DFT results

In experiments on SrFeO3 (Pm-3m), the highest zone-centre phonon is 559 cm⁻¹ (cubic perovskite, 300 K, far-infrared ellipsometry). According to vdW-DF, cubic perovskite SrFeO$_3$ (remark: without LO-TO splitting) has a top optical phonon of 487 cm⁻¹. At the AM05 level, Ti$_3$Pt$_4$ in I4/mmm, #139 shows a density of states within about 0.2 eV of the Fermi level of 0.762 states/eV per atom.